Simulation summary

r²SCAN+rVV10 run on Cs₂Li₂BeAl₂As₄ [Ibam, #72] finished: volume = 22.9 Å³ per atom
r2SCAN run on Hf₂Ta₄C₅ [C2/m, #12] finished: volume = 12.5 Å³ per atom
r2SCAN run on Sc₂C₃ [I4/mmm, #139] finished: volume = 11.5 Å³ per atom
HSEsol run on Ga₅V₄O₁₆(PO₄)·H₂O [P1, #1] finished: volume = 16.7 Å³ per atom
r2SCAN run on Zr₄Zn₂N [Fd-3m, #227] finished: volume = 17.2 Å³ per atom
r2SCAN run on CaMg3Se4 [P-3m1] finished: volume = 21.8 Å³ per atom
HSE06 run on K7NaSn8O12 [R3] finished: volume = 20.8 Å³ per atom
r²SCAN+rVV10 run on In₃AsSe₃ [Pmn2₁, #31] finished: volume = 29.1 Å³ per atom
r2SCAN run on H₃P₇O₉ [P1, #1] finished: volume = 19.5 Å³ per atom
r2SCAN run on ScPtP [P-62m, #189] finished: volume = 15.9 Å³ per atom
r2SCAN run on W₇Zn [Cmme, #67] finished: volume = 15.7 Å³ per atom
r²SCAN+U run on La7Mo8O24 [P1] finished: volume = 13.5 Å³ per atom
r2SCAN run on Y9C3O2NF6 [Cm] finished: volume = 14.7 Å³ per atom
r2SCAN run on Sr₂Bi [P4/nmm, #129] finished: volume = 39.2 Å³ per atom; vs measured: Sr2Bi (I4/mmm): volume = 36.98 Å³/atom (diffraction)
r2SCAN run on NaLi₅Ga₇AlSb₂Te₁₂ [P1, #1] finished: volume = 30.3 Å³ per atom
r2SCAN run on Mg₄InGa₇Te₁₆ [P-4, #81] finished: volume = 33.1 Å³ per atom
r2SCAN run on Ti2NS2 [R-3m] finished: volume = 15.1 Å³ per atom
r2SCAN run on MgNb2O4 [Cc] finished: volume = 11.2 Å³ per atom
r²SCAN+rVV10 run on Y₂RuTe₂ [P-3m1, #164] finished: volume = 28.0 Å³ per atom
HSE06+D3 run on NaMo₂O₄F₅ [Ama2, #40] finished: volume = 14.2 Å³ per atom
r2SCAN run on WSi [P4/nmm] finished: volume = 14.0 Å³ per atom
r2SCAN run on TiRu₄Ga₅ [P4/nmm, #129] finished: volume = 13.9 Å³ per atom
r²SCAN+U run on Gd₇Cu₁₆MgO₃₂ [P1, #1] finished: volume = 11.0 Å³ per atom
r²SCAN+D4 run on AgCuSb₂S₄ [P2₁/m, #11] finished: volume = 22.0 Å³ per atom
r2SCAN run on NaTa6Nb4S4 [P4/mmm] finished: volume = 18.9 Å³ per atom
r2SCAN run on CaSnF₆ [R-3, #148] finished: volume = 17.0 Å³ per atom
r²SCAN+rVV10 run on RbPtGa₄Ge₂ [P4/mmm, #123] finished: volume = 19.9 Å³ per atom
r²SCANh run on CuAl₃₁As₃₁At [R3m, #160] finished: volume = 23.0 Å³ per atom
r2SCAN run on ordered Cd₀.₂₅Zn₀.₇₅O [P3m1, #156] finished: volume = 12.8 Å³ per atom
r2SCAN run on Mg2SnSeI4 [Cmcm] finished: volume = 42.8 Å³ per atom
r²SCAN+U run on Li2FeO2 [C2/m] finished: volume = 8.9 Å³ per atom
r2SCAN run on RbCuO [I4/mmm] finished: volume = 21.8 Å³ per atom; vs measured: volume = 22.04 Å³/atom (diffraction)